Simulation summary

compound & symmetry & case & measured & theory & remark & calculated energy gap [eV] \\
\hline
CaTiB4C4 & P4/m & -2% biaxial strain in the (001) plane & - & LAK & - & 0.00 \\
MnCr2O4 & I41md, No. 109 & (100)-plane biaxial strain: +3%, cell clamped out of plane & unstrained MnCr2O4 (Fd-3m): band gap = 2.5 eV (single crystal, 10 K, optical conductivity onset from reflectivity) & HSEsol & - & 3.81 \\
In3V3N8 & P-6, No. 174 & - & - & r²SCAN & - & 0.31 \\
ScBa2BiO6 & Fm-3m, No. 225 & P4/mmm ordered phase, 100% dissimilar pairs & - & LDA & - & 1.62 \\
InF3 & R-3c, No. 167 & 5 GPa & InF3 (R-3c) at ambient pressure: band gap = 8.2 eV & HSE06@PBE & - & 6.45 \\
ordered Ge0.625Si0.375 & P3m1, No. 156 & 2 GPa & - & LDA+SOC & doubtful: the gap is so narrow that the bands may be crossed or inverted & 0.04 \\
Ca2RuO4 & Cmce & +2% biaxial strain in the (001) plane & - & r²SCAN & - & 0.00 \\
NiAs2 & C2/c, No. 15 & ε_[001] = +1%, uniaxial & unstrained NiAs2 (β, rammelsbergite, marcasite type, Pnnm): band gap = 0.05 eV (ceramic, thermal gap, approximate, from data at 400-500 K, resistivity vs temperature) & r2SCANh & doubtful: the k-points may have missed a band edge, or a crossing of bands & 1.03 \\
Ca2HfSnO6 & P4/mmm, No. 123 & - & - & GGA-PBE & - & 2.99 \\
tetragonal PbTiO3 & - & (001)-plane biaxial strain: +2%, cell clamped out of plane & - & GW (G₀W₀@LDA) & - & 3.60 \\
cubic perovskite CsPbI3 & - & - & - & GGA-PBE & - & 1.28 \\
rutile-type SiO2 & - & - & optical gap = 8.75 eV (single crystal, 290 K, optical absorption threshold) & WC & - & 5.33 \\